Simulation summary

Formula  Space group  Case  Functional  Remark  Result  lab value
TiNi4Al  F-43m  -  PBEsol  -  density of states within about 0.2 eV of the Fermi level 0.862 states/eV per atom  -
tetragonal Ba$_2$HfPbO$_6$  P4/mmm  -  HSE06@PBE  -  theoretical smallest direct gap 2.525 eV  -
GdFe4C  P6/mmm  -  PBE+U  -  lattice constant a 5.097 Å; lattice constant c 6.787 Å  -
tetragonal LuSi$_2$TaO$_8$  I$\bar{4}$  (001) plane strained biaxially by -1.2%  PBE  -  lattice constant a 4.686 Å; lattice constant c 10.72 Å; density 7.617 g/cm³; mean distance to the nearest neighbour 1.735 Å; shortest distance from O to its first shell of neighbours 1.657 Å; longest distance from O to its first shell of neighbours 1.662 Å  -
orthorhombic VTiSi$_2$  Cmmm  -1.5% uniaxial strain parallel to [001]  MS2  -  density of states within about 0.2 eV of the Fermi level 0.589 states/eV per atom; mean Fermi velocity 3.648 10⁵ m/s; energy relative to the unstrained cell 2.065 meV/atom; uniaxial stress, positive in tension -3.040 GPa  -
rhombohedral Al$_2$AsBi  R3m  -  PBE  -  volume 28.1 Å³/atom  -
monoclinic TiTaMo$_4$  P2/m  (001) plane strained biaxially by -0.75%  EAM (force field)  -  energy relative to the unstrained cell 2.186 meV/atom; mean in-plane stress, positive in tension -2.867 GPa  -
monoclinic InFeF$_4$  C2/c  -  PBE+U  -  magnetic moment 0.00 μB/atom  -
tetragonal RbLaIrO$_4$  I4mm  -  LDA  -  density of states within about 0.2 eV of the Fermi level 0.591 states/eV per atom  -
rhombohedral ReAu$_2$Cl$_6$  R$\bar{3}$  -  optB86b-vdW  not the ground state  largest spin moment on one atom 2.211 μB  -
10H-zinc sulfide  -  relaxed from P63mc polymorph 1  Stillinger-Weber (force field)  -  volume 19.7 Å³/atom  volume 19.76 Å³/atom (10-layer polytype, diffraction)
rhombohedral ordered GeS$_{0.5}$Se$_{0.5}$  R$\bar{3}$m  -  r2SCAN  -  formation energy -0.15 eV/atom  -
tetragonal HgZnSiSe$_2$S$_2$  P$\bar{4}$  -  mBJ  -  theoretical band gap 1.95 eV  -
monoclinic ordered FeGe$_{0.5}$Si$_{0.5}$  P2$_1$  -  r2SCAN  -  density of states within about 0.2 eV of the Fermi level 0.775 states/eV per atom; spin polarisation near the Fermi level -51.09 %; largest spin moment on one atom 1.526 μB  -
cubic K$_{10}$EuSn$_{12}$  I$\bar{4}$3m  -  PBE+U  -  volume 39.3 Å³/atom  -
Mg2In2O5  C2/m  -  SevenNet-l3i5+D3(BJ) (machine-learned potential)  -  formation energy -2.07 eV/atom  -